We ran r2SCANh on Cs₂LiNF₆ [No. 225] (at 9 GPa) and found that its volume per atom is 13 Å^3/atom. When ZrSn₂S₄Se₂ [No. 8] (+2.4% uniaxial strain along [010]) is calculated with PET-OMat-S+D3(BJ) (machine-learned potential), the volume per atom is 24 Å^3/atom. When HfRh₅ [No. 65] (+1% biaxial strain in the (001) plane) is calculated with HSE06, the volume per atom is 15 Å^3/atom. When AgCd₂AlSe₄ [No. 1] (P1 order with 58% unlike pairs) is calculated with HSE06, the volume per atom is 27 Å^3/atom. We ran SevenNet-l3i5 (machine-learned potential) on Sc₃FeGa₃Ge₂ [No. 189] (+2% biaxial strain in the (10-10) plane) and found that its volume per atom is 17 Å^3/atom. When SrCaBi₄O₈ [No. 8] is calculated with r2SCAN+D3(BJ), the volume per atom is 17 Å^3/atom. When strontium zirconium selenide [No. 62] (-1% uniaxial strain along [001]) is calculated with MACE-MPA-0 (machine-learned potential), the volume per atom is 26 Å^3/atom. We ran PBEsol on ZrMoSiC₃ [No. 156] and found that its volume per atom is 13 Å^3/atom. We ran HSE06 on BaMg2AsBi [P3m1] (Cm order with 50% unlike pairs) and found that its volume per atom is 30 Å^3/atom. When Zr₂MnCu [No. 71] is calculated with PBEsol, the volume per atom is 16 Å^3/atom. When PtVGeSi [No. 99] is calculated with TM, the volume per atom is 14 Å^3/atom. We ran MACE-MPA-0 (machine-learned potential) on rock-salt LaN [Fm-3m] and found that its volume per atom is 19 Å^3/atom. In the lab, LaN (Fm-3m) shows a volume of 18.62 Å³/atom (diffraction). We ran r2SCAN+rVV10+SOC on strontium tin oxide [No. 186] (at 15 GPa) and found that its volume per atom is 13 Å^3/atom. When SrSnO3 (Pnma) at ambient pressure is measured, the volume is 13.13 Å³/atom (diffraction). When BeCdSnO₄ [No. 82] is calculated with PBEsol, the volume per atom is 13 Å^3/atom. We ran HSE06+D3 on gamma-gallium monoselenide [No. 160] (+2.4% uniaxial strain along [1-100]) and found that its volume per atom is 25 Å^3/atom. In experiments on unstrained GaSe (P63/mmc), the volume is 24.24 Å³/atom (diffraction). When Ta₃Co₇MoAl [No. 156] is calculated with HSEsol (remark: doubtful), the volume per atom is 13 Å^3/atom.